Simulation summary

Q: What does r2SCAN give for CsScO2(331) surface [Fd-3m, cubic] (remark: perhaps lowered by a distortion)?
A: The surface energy σ is 0.78 J m⁻².

Task: estimate the r2SCAN+rVV10 result for Ti4ZnBi2 [I4/mcm, tetragonal].
Answer: G 51 GPa and elastic modulus 128 GPa

Experiment gives Mn2Ga2S5 (P-3m1) a band gap of 1.58 eV (powder, diffuse reflectance).
Task: estimate the r2SCAN+rVV10 result for Mn2Ga2S5 [P-3m1, trigonal].
Answer: calculated band-gap energy 0.81 eV

Task: estimate the r2SCAN+D4 result for Bi4As2Se3 [P-3m1, trigonal].
Answer: G 26 GPa and elastic modulus 64 GPa

Task: estimate the r2SCAN result for the (103) surface of LiInO2 [I41/amd].
Answer: surface energy σ 1.06 J m⁻²

Q: What does r2SCAN+U give for kotoite-type nickel orthoborate?
A: The bulk modulus B is 168 GPa.

Task: estimate the r2SCAN result for FeRh6In3(100) surface [P21/m, monoclinic].
Answer: work function 4.27 eV

Task: estimate the HSE06 result for CuGeAsSe [Pmn21, orthorhombic].
Answer: calculated direct gap E_g^dir 0.35 eV, ρ 5.48 g/cm3 and energy relative to the most stable decomposition products -23 meV atom⁻¹

Task: estimate the band alignment in G0W0 (on r2SCAN's bands) result for ordered Hg0.75Zn0.25S(110) surface [P-43m, cubic].
Answer: ionization energy (G0W0) 6.61 eV and electron affinity from one-shot GW 5.68 eV

Task: estimate the r2SCAN+rVV10 result for MgCd2Se3 [Cc, monoclinic].
Answer: ΔH_f -0.97 eV per atom

Task: estimate the r2SCAN result for Ni2RhB [Pnma, orthorhombic].
Answer: ΔH_f -0.24 eV per atom

In the lab, SiO2 (amorphous, fused quartz glass) shows a density of 2.2 g/cm³ (293 K). In the lab, SiO2 (α-quartz, P3121) shows a cohesive energy of 6.41 eV per atom.
Q: What does r2SCAN+rVV10 give for SiO2 [C2/m]?
A: The ρ is 1.71 g/cm3, the energy relative to the most stable decomposition products is 42 meV atom⁻¹ and the cohesive energy (E_coh) is 6.52 eV per atom.

Task: estimate the r2SCAN result for BaAgSF [P4/nmm, tetragonal].
Answer: calculated band-gap energy 1.90 eV

Q: What does r2SCAN give for YWB4 [Pbam, orthorhombic]?
A: The ρ is 8.25 g/cm3, the energy relative to the most stable decomposition products is -44 meV atom⁻¹ and the cohesive energy (E_coh) is 6.78 eV per atom.

Task: estimate the r2SCAN result for Mn3Al2Ge [P4/mmm, tetragonal].
Answer: largest atomic magnetic moment 3.36 μ_B, magnetization 0.00 T, abs(P(E_F)) 0.00 % and min(E_non-FM) − E_FM -75 meV per magnetic atom

Task: estimate the r2SCAN+rVV10 result for AgCuAl2S4(103) surface [I-42m, tetragonal].
Answer: χ (semilocal DFT) 3.60 eV and ionisation energy I at the semilocal level 5.43 eV